Computed values

- Dy$_{4}$V$_{6}$Os$_{7}$ (Im$\bar{3}$m): DFT (PBE) (remark: 4f levels left out) computed gap between occupied and unoccupied bands at the sampled k-points (may overestimate the band gap, reported as 0 below 0.1 eV) 0.00 eV
- SnMgO$_{2}$ (P4/nmm): PBE+D3(BJ) mass density 5.028 g cm⁻³, mean distance to the closest neighbouring atom 2.061 angstrom, unit cell dimension a 3.879 angstrom, c-axis length 7.683 angstrom, mean distance between the magnesium site and the 4 closest atoms 1.997 angstrom
- GaSc4N5 (R3m): DFT (PBE) V/N 14 Å^3/atom
- HfO$_{2}$ (Pbcn): DFT (PBEsol) computed minimum direct energy gap 4.686 eV [experiment: HfO2 (phase not stated): smallest direct gap = 5.9 eV]
- CdSb (Pbca), +1.5% equibiaxial strain in (001), other strain components zero: MACE-MPA-0+D3(BJ) (machine-learned potential) E$_{strain}$ 4.438 meV/atom, average in-plane normal stress (+ tensile, − compressive) 1.567 GPa
- InNa$_{3}$O$_{2}$ (Pmmm): SevenNet-l3i5 (machine-learned potential) V/N 18 Å^3/atom
- AgCu$_{2}$In (P4/mmm): PBEsol+D3 average DOS within approximately ±0.2 eV of the Fermi level 0.283 states/eV per atom
- In$_{4}$TeS$_{3}$, ultrathin sheet, under an in-plane biaxial strain of +3%: DFT (PBE) mean distance to the closest neighbouring atom 2.621 angstrom, thickness t measured between outermost atomic centres 3.396 angstrom, shortest S nearest-neighbour distance 2.565 angstrom, longest S–X distance (X = first-shell neighbor) 2.607 angstrom
- TiNbSi$_{4}$ (F222), +0.75% [001] uniaxial strain: DFT (PBEsol) longest Nb–X distance (X = first-shell neighbor) 2.789 angstrom, mean transverse strain ε$_{trans}$ -0.132 %
- SrZrSb$_{2}$ (R$\bar{3}$m), in the SrZrBi$_{2}$ lattice: rev-vdW-DF2 average DOS within approximately ±0.2 eV of the Fermi level 0.248 states/eV per atom, Fermi-surface average of v$_{F}$ 5.527 10⁵ m/s
- Ba$_{2}$ZrTiO$_{6}$ (P4/mmm), -1.2% (001) biaxial strain: DFT (PBE) computed band gap 2.2 eV [experiment: unstrained Ba2ZrTiO6 (alloy, Pm-3m): band gap = 3.3 eV (diffuse reflectance)]
- TiIr$_{2}$NiSi$_{4}$ (Pm): DFT (PBE) formation energy -0.4 eV atom⁻¹